Calculated properties

crystal  space group  system  functional  remark  calculated bandgap energy [eV]  expt.
ZnO2  Pa-3  +3% biaxial strain in the (001) plane  TASK  -  3.51  ZnO2 (Pa-3): band gap 4.6 eV (nanostructure, optical absorption)
B2NAs  P-4m2  at 5 gigapascals  SCAN  doubtful: the gap is so narrow that the bands may be crossed or inverted  0.10  -
GeSb4Se7  P-3m1  -  HSE  -  0.37  -
LiYC  F-43m  -  GW (G0W0 from r2SCAN)  -  1.30  -
Ti2SiGe3  Amm2  -  r²SCAN  -  0.00  -
H2As2ZrO6  P-3m1  -  HSE06+D3  doubtful: two programs disagree under rVV10  6.06  -
In2AlGaAs2Sb2  Pm  +3% biaxial strain in the (001) plane  r²SCAN  -  0.00  -
titanium arsenide  P63/mmc  at 2.5 gigapascals  HSE03  -  0.00  -
BaLa2SnO6  R3  +3% strain applied along the [0001] axis  AM05  -  3.22  -
Ag2BaSrSb2  P-4m2  -  HSE  -  1.16  -
HfMoSn2S8  C2/m  (010) plane strained biaxially by +1.5%, remaining dimensions unchanged  HSE  -  0.00  -
ZnCrF6  R-3  -  HSE  -  3.16  -
BaPdSiGe2  Fmm2  -  r²SCAN  -  0.00  -
magnesium telluride  P-3m1  -  PBEsol+D3  -  1.86  MgTe (phase not stated): band gap 3.6 eV
PtPdSe4  C2/m  under biaxial strain of -0.75% in the (100) plane  HISS  -  0.00  -
BaY2ZnSe5  I4/mcm  fixed BaLa2ZnSe5 cell  HISS  -  1.91  -